ordered AlP₀.₅As₀.₅ (space group R3m, #160), +1.5% biaxial strain parallel to (11-20)
functional: GGA-PBEsol
remark: without LO-TO splitting
highest Γ-point phonon frequency: 404 cm-1

Ga₃SbN₄ (space group P-43m, #215)
functional: GGA-PBEsol
remark: without LO-TO splitting
highest Γ-point phonon frequency: 550 cm-1

PtNiGeSi (space group Pm, #6)
functional: SevenNet-0 (machine-learned potential)
remark: without LO-TO splitting
highest Γ-point phonon frequency: 349 cm-1

B1 indium mononitride
functional: GGA-PBE
remark: without LO-TO splitting
highest Γ-point phonon frequency: 248 cm-1
experimental value: InN (F-43m): highest zone-centre phonon 457 cm⁻¹ (film, Raman scattering)

Hg₃S₂Te (space group P3m1, #156)
functional: PET-OMat-S (machine-learned potential)
remark: without LO-TO splitting
highest Γ-point phonon frequency: 253 cm-1

Lu₂TiAlO₆ (space group I4/m, #87)
functional: MACE-MPA-0 (machine-learned potential)
remark: without LO-TO splitting
highest Γ-point phonon frequency: 765 cm-1

nickel(II) chromate (NiCrO₄) (space group Pnma, #62)
functional: SevenNet-0 (machine-learned potential)
remark: without LO-TO splitting
highest Γ-point phonon frequency: 908 cm-1
experimental value: NiCrO4 (Cmcm): highest zone-centre phonon 925 cm⁻¹ (powder, infrared absorption)

carbon (C), two-dimensional crystal
functional: GGA-PBE
remark: without LO-TO splitting
highest Γ-point phonon frequency: 1571 cm-1